DFT results

[LDA (VWN)] CrMoN2 in P63/mmc, +3.6% biaxial strain in the (0001) plane: DOS within ~0.2 eV of EF = 0.673 states/eV per atom
[DFT-PBEsol] monoclinic Sc5GaN6 in C2/m, #12: Voigt–Reuss–Hill shear modulus = 147.7 GPa, Hill-averaged Young's modulus = 359.9 GPa
[DFT-PBE] SiNb2N3 in P-3m1: volume per atom = 9.8 Å3/atom
[PET-MAD-S 1.6 (machine-learned potential)] trigonal CaTiMoO6 in P312, #149 (remark: without LO-TO splitting): highest optical phonon frequency at Γ = 762 1/cm
[DFT (LDA)] rhombohedral Hf5SiN8 in R-3m, #166, under 10 GPa pressure: CBM effective mass = 0.30 m0
[DFT-PBE] tetragonal Sc2O2S in I4/mmm, #139: CBM effective mass = 4.67 m0
[DFT-PBEsol] orthorhombic HfZr3C2N2 in Pmm2, #25: calculated band-gap energy = 0.00 eV
[DFT-PBEsol] monoclinic Zn3CdSn2O8 in Pm, #6, uniaxial ε_[001] = -3.6%, ε⊥ = 0: applied uniaxial stress (σ > 0 for tension) = -6.649 GPa
[DFT-PBEsol] Si2N2O in Cmc21, -1% uniaxial strain along [001]: total (electronic + ionic) dielectric constant = 6.2 [measured: unstrained Si2N2O (orthorhombic, Cmc21): static permittivity = 6.1 (ceramic, sintered with Li2O additive)]
[Stillinger-Weber (force field)] rhombohedral Zn5S4Te in R3m, #160: volume per atom = 21.8 Å3/atom
[DFT-PBEsol] delafossite PdCoO2, uniaxially strained by -1.5% along [1-100]: average band velocity magnitude at EF = 5.215 10⁵ m/s, energy difference ΔE with respect to the unstrained lattice = 1.883 meV/atom, applied uniaxial stress (σ > 0 for tension) = -3.837 GPa
[HSE06@PBE] orthorhombic BiSbSe3 in Pnma, #62, uniaxially strained by -2% along [010]: calculated smallest direct gap = 1.243 eV
[DFT-PBE] tetragonal Na2SrGeI6 in P4/mmm, #123, under 1.5 GPa pressure: a-axis length = 6.021 angstrom, c-axis lattice parameter = 12.10 angstrom, crystallographic density Dx = 3.663 g cm⁻³, mean nearest-neighbour (NN) spacing = 3.132 angstrom, mean distance d_avg of the 12 nearest atoms from the Na site = 4.288 angstrom
[PET-OMat-S (machine-learned potential)] HfTiS4 in Pc: ΔEf = -1.25 eV atom⁻¹
[optB86b-vdW] monoclinic Co2Ni2GeSi3 in Pm, #6, (001) in-plane biaxial strain of -1%: DOS within ~0.2 eV of EF = 0.365 states/eV per atom, energy difference ΔE with respect to the unstrained lattice = 2.416 meV/atom, average in-plane stress (tensile positive) = -3.119 GPa
[DFT-PBEsol] YInAl2O6 in P-3m1: stiffness matrix element C13 = 146.8 GPa, stiffness matrix element C33 = 296.2 GPa, stiffness matrix element C44 = 121.3 GPa, Poisson's ratio (Voigt–Reuss–Hill average) = 0.299, longitudinal acoustic velocity (polycrystalline average) = 7.693 km/s, shear sound speed (polycrystalline) = 4.117 km/s
[DFT-PBE] trigonal AlBP2 in P3m1, #156: volume per atom = 16.1 Å3/atom
[DFT-PBEsol] Li8IrO6 in R-3, at 2.5 GPa: total magnetic moment per atom = 0.07 μB per atom
[vdW-DF-C09] β′-MgAg, (111) in-plane biaxial strain of -1.5%: DOS within ~0.2 eV of EF = 0.280 states/eV per atom, average band velocity magnitude at EF = 13.07 10⁵ m/s, energy difference ΔE with respect to the unstrained lattice = 5.172 meV/atom, average in-plane stress (tensile positive) = -2.913 GPa
[DFT-PBEsol] tetragonal Ta3Hf2C5 in I4/mmm, #139: ΔEf = -0.82 eV atom⁻¹
[DFT (LDA)] tetragonal SrTiO3: calculated band-gap energy = 1.99 eV [measured: band gap = 3.26 eV (perovskite, single crystal, 3 K, optical absorption)]
[PBE+D3] monoclinic Ga3AlN4 in Pm, #6: CBM effective mass = 0.20 m0
[DFT-PBEsol] cubic SrNbO3 in Pm-3m, #221, in the unit cell of SrFeO3: longitudinal acoustic velocity (polycrystalline average) = 8.896 km/s, shear sound speed (polycrystalline) = 4.285 km/s, elastic-constant Debye temperature TD = 646.1 K
[PBE+D3(BJ)] CdI2-type PtSe2: bulk modulus = 70 GPa
[DFT (LDA)] cubic LiPdGa2 in Fm-3m, #225, under 10 GPa pressure: volume per atom = 12.7 Å3/atom [measured: LiPdGa2 (Fm-3m) at ambient pressure: volume = 13.87 Å³/atom (diffraction)]
[PBE0@PBE] cubic Rb2KInF6 in Fm-3m, #225: calculated band-gap energy = 8.30 eV
[DFT (LDA)] orthorhombic GaAlAsBi in I2_12_12_1, #24, (001) in-plane biaxial strain of -1%: calculated smallest direct gap = 0.160 eV
[DFT-r2SCAN] rhombohedral Ag2CoMn3O8 in R3m, #160: largest on-site spin moment = 3.100 μ_B
[DFT-PBE] trigonal MgCdSe2 in P3m1, #156: a-axis length = 4.321 angstrom, c-axis lattice parameter = 7.013 angstrom, crystallographic density Dx = 4.315 g cm⁻³, mean nearest-neighbour (NN) spacing = 2.622 angstrom
[PBE0@PBE] GaAl2N3 in P3m1, +1% biaxial strain in the (0001) plane: calculated smallest direct gap = 4.700 eV [measured: GaAl2N3 (alloy, P63mc): band gap = 4.87 eV (film, optical transmittance and reflectance)]
[DFT-PBE] SnSi7C8 in R3m, +2% uniaxial strain along [11-20]: average strain perpendicular to the loading direction = -0.307 %
[DFT-PBE] tetragonal B2SbAs in P-4m2, #115: stiffness matrix element C33 = 218.2 GPa, stiffness matrix element C44 = 116.2 GPa, Poisson's ratio (Voigt–Reuss–Hill average) = 0.148, estimated Vickers hardness (empirical correlation) = 15.12 GPa, longitudinal acoustic velocity (polycrystalline average) = 6.584 km/s, shear sound speed (polycrystalline) = 4.233 km/s